crystal, symmetry, case, method, mean atomic volume [Å3/atom], lab value
Tl3BeCl5, I4/mcm, -, r2SCAN+rVV10, 26.1, -
Zr3Ir4Si4, "Immm, orthorhombic", -, LDA, 15.3, -
Ca2Mn2N3, "C2/m, monoclinic", -, r2SCAN, 13.3, -
LaTiClF6, "P63/mmc, hexagonal", -, r2SCAN, 16.4, -
HgAl2TeSe3, "P1, triclinic", -, r2SCAN+rVV10, 27.2, -
Sr2BeSi, P63/mmc, -, r2SCAN+rVV10, 29.6, -
La2Te2S, "Cmc21, orthorhombic", -, r2SCAN+rVV10, 33.2, -
KBa3Cu8S8, Pm, -, r2SCAN, 19.7, -
NaCl-type BaO, -, -, SCAN, 21.2, -
BiIr2O6, "P-31m, trigonal", -, r2SCAN, 12.8, -
BaCdO, "P4/nmm, tetragonal", -, r2SCAN, 22.0, -
Ca2O(O2), P2/c, -, r2SCAN+rVV10, 12.9, -
Ba2BiVO6, "Cmc21, orthorhombic", -, r2SCAN, 18.9, -
LiCuGa2O4, Pc, no spin, HSE06, 11.4, -
Sr3AlHO4, "I4/mcm, tetragonal", -, r2SCAN+rVV10, 13.9, -
Li2CdSiO4, "Pmn21, orthorhombic", -, r2SCAN, 10.9, Li2CdSiO4 (Pnma): volume 11.11 Å³/atom (diffraction)
CsAlSi3As4, "P2, monoclinic", -, r2SCAN, 28.6, -
Ba8Ru7O24, R-3m, -, r2SCAN, 13.7, -
Bi2Zn3B7N7, "P3, trigonal", -, r2SCAN, 22.0, -
Cs2NbI4F2, "I4/mmm, tetragonal", -, r2SCAN+rVV10, 39.0, -
Ag4Mg3TeO8, "R-3m, rhombohedral", -, r2SCAN, 12.8, -
Li2Sn3O7, "C2, monoclinic", -, r2SCAN+rVV10, 11.4, -
HfTiC, P63/mmc, -, PBEsol, 14.2, -
Mg4ZrS5, "P63/mmc, hexagonal", -, r2SCAN, 17.6, -